DFT results

Q: What does rigid-ion Morse (force field) give for cubic ZnSc2O4 (Fd-3m) (remark: without LO-TO splitting)?
A: The highest zone-center phonon is 742 cm-1.

Task: estimate the DFT (PBEsol) result for rhombohedral GaAlO3 (R-3c).
Answer: lattice constant a 4.946 Å, lattice constant c 13.01 Å, density 5.229 g/cm³ and mean distance to the nearest neighbour 1.842 Å

Task: estimate the PET-OMat-S (machine-learned potential) result for orthorhombic GeAs2STe3 (Imm2).
Answer: volume 27.6 Å³/atom

Task: estimate the r2SCAN meta-GGA result for monoclinic Y3Sc2InN6 (Cm) (remark: doubtful: it includes the strain energy of another functional's geometry).
Answer: formation energy -1.69 eV/atom

Task: estimate the PW91 result for GeBi2Sb2Se7 (P3m1) (remark: doubtful: it includes the strain energy of another functional's geometry).
Answer: formation energy -0.30 eV/atom

Q: What does r2SCAN meta-GGA give for monoclinic TiRuWN3 (Pm)?
A: The density is 10.17 g/cm³, the mean distance to the nearest neighbour is 2.055 Å, the lattice constant a is 5.630 Å, the lattice constant b is 2.861 Å, the lattice constant c is 7.680 Å and the β of the conventional cell is 98.47 °.

Q: What does PET-MAD-S 1.6 (machine-learned potential) give for cubic Li2PdGa (F-43m) (remark: without LO-TO splitting)?
A: The highest zone-center phonon is 421 cm-1.

Experimentally, unstrained PVO4 (Cmcm) has a volume of 10.65 Å³/atom (diffraction).
Q: What does DFT (PBEsol) give for orthorhombic PVO4 (Cmmm) (-2.4% biaxial strain parallel to (001))?
A: The volume is 8.3 Å³/atom.

Task: estimate the rigid-ion Morse (force field) result for rhombohedral Mg2TiGeO6 (R3) (remark: without LO-TO splitting).
Answer: highest zone-center phonon 831 cm-1

Q: What does DFT (PBEsol) give for rhombohedral ordered Al0.5Ga1.5O3 (R3) (-1.6% biaxial strain parallel to (10-10))?
A: The volume is 9.2 Å³/atom.

Task: estimate the DFT (PBEsol) result for cubic ordered Ge2.5Si0.5N4 (F-43m) (uniaxial [111] strain of +1.5%).
Answer: volume 9.8 Å³/atom

Q: What does PET-MAD-S 1.6 (machine-learned potential) give for lonsdaleite (C) (P63/mmc)?
A: The elastic constant C44 is 438.5 GPa.

Task: estimate the DFT (PBE) result for rhombohedral Ta2Nb2WB5 (R-3m).
Answer: formation energy -0.57 eV/atom

In experiments on LaIn3 (Pm-3m), the Debye temperature is 170 K (AuCu3 type, calorimetric, fit to heat capacity over 7-300 K).
Q: What does PW91 give for cubic LaIn3 (Pm-3m)?
A: The Poisson's ratio (Hill average) is 0.276, the longitudinal speed of sound in a polycrystal is 3.328 km/s, the transverse speed of sound in a polycrystal is 1.851 km/s and the elastic Debye temperature is 202.8 K.

Q: What does SCAN give for orthorhombic Cu6InBi (Pmm2)?
A: The density of states within about 0.2 eV of the Fermi level is 0.284 states/eV per atom.

Experiment gives unstrained BN (hexagonal, P63/mmc) a band gap of 6.4 eV (approximate).
Task: estimate the HSE06@PBE result for h-BN (P63/mmc) (+1.5% uniaxial strain along [0001], other dimensions held).
Answer: calculated band gap 4.87 eV